Computed values

MgO, biaxially strained by +3% in the (001) plane by CHGNet 0.3.0 (machine-learned potential) -> volume 10.0 Å3/atom; vs measured: unstrained MgO (Fm-3m): volume 9.34 Å³/atom (296 K, diffraction)